{"compound": "rhombohedral strontium orthovanadate (Sr₃V₂O₈)", "space_group": "R-3m", "method": "LC-ωPBE", "calculated smallest direct gap [eV]": 11.07, "experiment": "band gap 3.75 eV (powder, UV-vis diffuse reflectance)"}
{"compound": "trigonal SnPtS₄", "space_group": "P-3m1", "system": "uniaxial strain ∥ [1-100]: +3%", "method": "r2SCAN+D3(BJ)", "calculated smallest direct gap [eV]": 1.547}
{"compound": "tetragonal magnesium selenide (MgSe)", "space_group": "P4₂/mnm", "system": "P = 1.5 GPa", "method": "r2SCAN0", "calculated smallest direct gap [eV]": 4.782, "experiment": "MgSe (zinc blende, F-43m) at ambient pressure: band gap 4.05 eV (300 K)"}
{"compound": "monoclinic ordered In₀.₆Ga₀.₄P₀.₈Sb₀.₂", "space_group": "Cm", "system": "under +0.75% shear between [100] and [010]", "method": "PBEsol", "calculated smallest direct gap [eV]": 0.400}
{"compound": "orthorhombic AlBiO₄", "space_group": "Cmcm", "method": "SCAN0", "calculated smallest direct gap [eV]": 2.873}
{"compound": "rhombohedral PbBi₂S₄", "space_group": "R-3m", "method": "sX-LDA", "calculated smallest direct gap [eV]": 1.025}
{"compound": "cubic ordered Mg₀.₂₅Cd₀.₇₅Se", "space_group": "P-43m", "method": "HSE06", "calculated smallest direct gap [eV]": 2.009}
{"compound": "Sc2GaAlN4", "space_group": "I-4", "method": "AM05", "calculated smallest direct gap [eV]": 2.855}
{"compound": "tetragonal ordered Sc₀.₅Al₀.₅N", "space_group": "P4/mmm", "system": "ε_biax = +2.4% in the (001) plane", "method": "HSE06", "calculated smallest direct gap [eV]": 1.896, "energy relative to the unstrained cell [meV/atom]": 14.93, "mean in-plane stress, positive in tension [GPa]": 9.604}
{"compound": "tetragonal K₂TeBr₄I₂", "space_group": "I4/m", "system": "(001) plane strained biaxially by +3%, remaining dimensions unchanged", "method": "r2SCAN", "calculated smallest direct gap [eV]": 2.404}
{"compound": "trigonal ordered Cd₀.₈₇₅Zn₀.₁₂₅Se", "space_group": "P3m1", "method": "LDA+U", "calculated smallest direct gap [eV]": 0.387}
{"compound": "rhombohedral Cs₂K₂BeAs₂", "space_group": "R-3m", "method": "optB88-vdW", "calculated smallest direct gap [eV]": 0.792}